compound & space group & case & method & remark & result & measured \\
\hline
AsS2 & P2_1 & - & HSE06 hybrid DFT & - & calculated minimum direct band gap 2.06 eV & - \\
MgSn2O3 & Cmcm & - & HSE06 hybrid DFT & - & calculated minimum direct band gap 1.92 eV & - \\
GeSb2Se4 & R3m & - & HSE06 hybrid DFT & - & calculated minimum direct band gap 0.33 eV & - \\
CaZnSe2 & Pmn2_1 & - & HSE06 hybrid DFT & - & calculated minimum direct band gap 2.56 eV; calculated band gap including spin-orbit coupling 2.50 eV & - \\
AcVO4 & P21/c & - & HSE06 hybrid DFT & - & calculated minimum direct band gap 5.39 eV & - \\
In4Se3 & Pnnm & - & HSE06 hybrid DFT & - & calculated minimum direct band gap 0.69 eV & band gap = 0.64 eV (orthorhombic, direct) \\
Ag2HgGeSe4 & I-42m & - & HSE06 hybrid DFT & - & calculated minimum direct band gap 0.49 eV & - \\
orthorhombic Cu8SiS6 & - & - & r2SCANh & - & calculated minimum direct band gap 1.80 eV; mass per unit volume 5.21 g/cc; formation energy ΔE_cp relative to the most competing phases 11 meV/atom & density = 5.2 g/cm³ (theoretical density from X-ray cell); Cu8SiS6 (phase matching PDF 00-039-1198, Pmn21): band gap = 1.84 eV (film, photoluminescence) \\
ErBiTe3 & R3m & - & r2SCANh & 4f levels left out & calculated minimum direct band gap 1.71 eV & - \\
LaTiSbO6 & P312 & - & HSE06 hybrid DFT & - & calculated minimum direct band gap 4.88 eV; mass per unit volume 5.51 g/cc; formation energy ΔE_cp relative to the most competing phases -13 meV/atom & - \\
Ca2PbSnTe4 & I-4m2 & - & r2SCAN+rVV10 & - & calculated minimum direct band gap 1.15 eV & - \\
YInSe3 & Cmc2_1 & - & HSE06+D3 & - & calculated minimum direct band gap 1.87 eV; mass per unit volume 5.51 g/cc; formation energy ΔE_cp relative to the most competing phases 102 meV/atom & - \\
La2O3 & P1 & ISPIN = 1 & r2SCAN meta-GGA & - & calculated minimum direct band gap 3.05 eV & La2O3 (C-form, Ia-3): optical gap = 5.6 eV (film, onset of strong absorption, UV absorption edge) \\
SrTiN2 & P4/nmm & - & HSE06+D3 & - & calculated minimum direct band gap 1.94 eV; mass per unit volume 4.90 g/cc; formation energy ΔE_cp relative to the most competing phases -139 meV/atom & band gap = 1.63 eV (polycrystal, optical absorption edge) \\
LiAlSi & F-43m & - & HSE06 hybrid DFT & - & calculated minimum direct band gap 2.29 eV; mass per unit volume 2.00 g/cc; formation energy ΔE_cp relative to the most competing phases -99 meV/atom & - \\
ThTa2O7 & Imma & - & HSE06 hybrid DFT & - & calculated minimum direct band gap 3.97 eV & - \\
Li5PSe4Cl2 & Amm2 & - & HSE06 hybrid DFT & - & calculated minimum direct band gap 2.54 eV & - \\
RbBiTe2 & R-3m & - & HSE06 hybrid DFT & - & calculated minimum direct band gap 1.85 eV & - \\
ordered Ba1.5Sr0.5MgSi2O7 & Cm & - & HSE06 hybrid DFT & - & calculated minimum direct band gap 6.41 eV & - \\
ZrCuSiAs-type LaZnAsO & P4/nmm & - & HSE06 hybrid DFT & - & calculated minimum direct band gap 1.31 eV & band gap = 1.5 eV (tetragonal ZrCuSiAs-type, quoted from earlier work) \\
Cs2CdSnO4 & I-4 & - & HSE06 hybrid DFT & - & calculated minimum direct band gap 3.38 eV & - \\
BeCdSn2As4 & I-42m & - & HSE06 hybrid DFT & - & calculated minimum direct band gap 0.67 eV & - \\
Li2BeSiO4 & Pc & - & HSE06 hybrid DFT & - & calculated minimum direct band gap 8.32 eV; mass per unit volume 2.72 g/cc; formation energy ΔE_cp relative to the most competing phases -34 meV/atom & density = 2.69 g/cm³ (liberite, from X-ray cell) \\
HgGeS & P2_1/m & - & HSE06 hybrid DFT & - & calculated minimum direct band gap 1.57 eV; calculated band gap including spin-orbit coupling 0.42 eV & - \\
Sr2Ta2O7 & Cmcm & - & HSE06 hybrid DFT & - & calculated minimum direct band gap 4.50 eV; calculated band gap including spin-orbit coupling 4.47 eV; mass per unit volume 6.99 g/cc; formation energy ΔE_cp relative to the most competing phases -21 meV/atom & band gap = 4.6 eV, band gap = 4.6 eV (powder) \\
HfSnSi4O12 & C2/c & - & HSE06 hybrid DFT & - & calculated minimum direct band gap 5.44 eV & - \\
CdZn2O3 & Cc & - & B3LYP & - & calculated minimum direct band gap 2.01 eV; calculated band gap including spin-orbit coupling 2.01 eV; mass per unit volume 5.92 g/cc; formation energy ΔE_cp relative to the most competing phases 26 meV/atom & - \\
CsSmO2 & P6_3/mmc & - & HSE06 hybrid DFT & 4f levels left out & calculated minimum direct band gap 4.36 eV & - \\
SrSiO3 & P-1 & - & HSE06 hybrid DFT & - & calculated minimum direct band gap 6.48 eV & - \\
brownmillerite Sr2In2O5 & Ima2 & - & HSE06 hybrid DFT & - & calculated minimum direct band gap 2.36 eV; mass per unit volume 5.75 g/cc; formation energy ΔE_cp relative to the most competing phases 28 meV/atom & - \\
Y3InO6 & Cmc2_1 & - & HSE06 hybrid DFT & - & calculated minimum direct band gap 4.14 eV; calculated band gap including spin-orbit coupling 4.03 eV & Y1.5In0.5O3 (alloy, Ia-3): band gap = 4.7 eV (film, UV-vis transmission) \\
rosiaite-type MnSb2O6 & - & - & HSE06 hybrid DFT & - & calculated minimum direct band gap 2.91 eV & MnSb2O6 (P321): band gap = 1.78 eV (nanostructure, photoacoustic spectroscopy) \\